Simulation summary

YAlSi (Cmcm) was studied in r²SCAN, where its resistivity at 300 K equals 16.0 μΩ cm.
Conduction electrons in SrMg$_{2}$P$_{2}$ (P-3m1, trigonal) was studied in HSE06+SOC, where its Seebeck coefficient at 300 K (doping 1e+18 per cm³) equals -528 μV/K, its Seebeck coefficient at 300 K (doping 1e+19 per cm³) equals -331 μV/K, its Seebeck coefficient at 300 K (doping 1e+20 per cm³) equals -149 μV/K and its Seebeck coefficient at 300 K (doping 1e+21 per cm³) equals -36 μV/K.
Within r²SCAN, calcium thiocyanate (Ca(SCN)$_{2}$) (C2/c, monoclinic) is found to have a strongest Raman line of 157 cm-1, a strongest Raman line percent of area of 16, a strongest Raman line efficiency of 270 ×10⁻⁹ per cm per sr, a total Raman efficiency of 1700 ×10⁻⁹ per cm per sr and a mean electronic permittivity of 3.51.
diindium trisulfide (In$_{2}$S$_{3}$) (I4$_{1}$md, tetragonal) was studied in r2SCAN+rVV10 and r2SCAN (remark: signs depend on the cell's orientation), where its piezoelectric stress coefficient (e15) equals -0.17 C/m², its piezoelectric stress coefficient (e31) equals -0.20 C/m² and its piezoelectric stress coefficient (e33) equals 0.13 C/m².
Within r2SCAN+SOC, MgHgSe$_{2}$ (Cm, monoclinic) (remark: The undoped crystal's own electrons and holes change the coefficient by 10 μV/K or more up to 10¹⁸ per cm³ at 900 K, and the second set's often at heavier doping and lower temperature too. Those values hang on the gap, and on giving electrons and holes the same relaxation time. r2SCAN usually makes a gap too narrow. HSE06 gives these bands a gap of 1.43 eV) is found to have a undoped Seebeck coefficient (600 K) of -628 μV/K and a undoped Seebeck coefficient (900 K) of -429 μV/K.
Within r2SCAN+U, ZnV$_{3}$O$_{8}$ (Cm, monoclinic) is found to have a volume of 11.4 Å³ per atom. In experiments on ZnV3O8 (Iba2), the volume is 12.44 Å³/atom (diffraction).
LiAgBaF$_{6}$ (P312, trigonal) was studied in r²SCAN, where its energy above hull equals 50 meV/atom, its cohesive energy equals 3.93 eV/atom and its density equals 4.30 g/cm³.
Within HSE06+SOC, electrons in chalcopyrite CdGeAs2 (I-42d) is found to have a Seebeck coefficient at 300 K (doping 1e+18 per cm³) of -120 μV/K and a Seebeck coefficient at 300 K (doping 1e+19 per cm³) of -37 μV/K.
calcium zirconium trioxide (CaZrO$_{3}$) (Pbam, orthorhombic) was studied in r²SCAN, where its spontaneous polarisation equals 0.0 μC/cm².
Within r²SCAN, Sr2AlNbO6 (Fm-3m) is found to have a mean longitudinal polar phonon of 77 meV.
Ca$_{2}$LaSbO$_{6}$ (Pc, monoclinic) was studied in r²SCAN (remark: signs depend on the cell's orientation), where its second-harmonic coefficient (d32) equals 1.80 pm/V, its second-harmonic coefficient (d31) equals -1.76 pm/V, its second-harmonic coefficient (d12) equals -0.73 pm/V, its second-harmonic coefficient (d11) equals 0.72 pm/V, its second-harmonic coefficient (d13) equals -0.71 pm/V and its second-harmonic coefficient (d33) equals 0.20 pm/V.
zirconium nitride iodide (ZrNI) (R-3m, rhombohedral) (at 300 K) was studied in r2SCAN+rVV10, where its frequency below which heat is carried in 100 nm grains (50%) equals 83 cm-1 and its frequency below which heat is carried in 100 nm grains (90%) equals 164 cm-1.
Within r2SCAN+rVV10, double perovskite Cs$_{2}$NaErCl$_{6}$ is found to have a mean phonon frequency (Cs) of 48 cm-1, a mean phonon frequency (Na) of 180 cm-1, a mean phonon frequency (Er) of 114 cm-1 and a mean phonon frequency (Cl) of 143 cm-1.
Within r²SCAN, monazite-type bismuth orthophosphate (P2$_{1}$/c, monoclinic) is found to have a nearest neighbours (P–O) of 1.53 Å and a nearest neighbours (Bi–O) of 2.37 Å.
SrYCuSe$_{2}$S (Cmcm, orthorhombic) was studied in r²SCAN, where its strongest infrared line equals 158 cm-1, its strongest infrared line's intensity equals 409 km/mol, its total infrared intensity equals 1699 km/mol and its highest polar longitudinal frequency equals 304 cm-1.
strontium nitride hydride (Sr$_{2}$NH) (R-3m, rhombohedral) (at 300 K) was studied in r²SCAN, where its median free path (heat carriers) equals 37 nm, its median speed (heat carriers) equals 2.5 km/s and its median lifetime (heat carriers) equals 13 ps.